Simulation summary

r²SCAN gives orthorhombic HfTa2Si6 [C222, no. 21] a density of states within about 0.2 eV of the Fermi energy of 0.197 states/eV per atom.
PBE predicts that a (10-10)-oriented surface of trigonal In5GaP6 [P31m, no. 157] (18.7 Å film) has a surface formation energy of 0.54 J/m².
r²SCAN predicts that Mg6SeSTe4 [Cm] (remark: doubtful) has an average electron effective mass of 0.26 mₑ.
PBEsol predicts that Au incorporated on the Cu sublattice (Au_Cu) in trigonal Cu2Al3 [P-3m1, no. 164] (1 in 12) has a substitution energy of -0.28 eV.
PBEsol gives the neutral Sb vacancy (V_Sb) (next to 4 In) in triclinic In4Al2As3Sb3 [P1, no. 1] (24-atom cell, from the pure elements) a formation energy of 1.63 eV.
In experiments on Te (P3121), the volume is 33.94 Å³/atom (diffraction). r2SCAN+D3(BJ) gives trigonal Te [P3121] a V/N of 34.5 Å^3/atom.
RPBE predicts that a (100)-oriented surface of orthorhombic Li2GeO3 [Cmc2_1, no. 36] (4.8 Å film) has an ionization potential of 5.92 eV.
PBE predicts that the neutral In vacancy (V_In) in tetragonal In4GaSb5 [I-4, no. 82] (30-atom cell) has an average nearest-neighbor outward relaxation at the defect site of -0.368 Å and a largest displacement magnitude among host-lattice atoms of 0.471 Å.
As measured, Mg0.5Zn0.5O (alloy) has a band gap of 4.5 eV (film, metastable solid solution). HSE06 predicts that tetragonal MgZnO2 [P4/mmm, no. 123] has a computed largest Eg near the Fermi energy of 3.444 eV and a computed highest occupied to lowest unoccupied eigenvalue gap of 3.444 eV.
LDA predicts that the neutral O vacancy (V_O) in monoclinic NaSbO2 [C2/c, no. 15] (32-atom cell, from the pure elements) (remark: doubtful: it includes the strain energy of another functional's geometry) has a formation energy of 3.69 eV.
r²SCAN gives a (111)-oriented surface of cubic CaCl2 [Fm-3m, no. 225] (7.6 Å film) (remark: doubtful: it includes the strain energy of another functional's geometry) a surface formation energy of 0.18 J/m².
optB88-vdW+U predicts that Zn incorporated on the Li sublattice (Zn_Li) (site 1 of 3) in orthorhombic Li4MoCrO8 [Amm2, no. 38] (1 in 8) has a M_tot per cell of 0.999 Bohr magnetons and a highest spin magnetic moment among all atomic sites of 1.036 Bohr magnetons.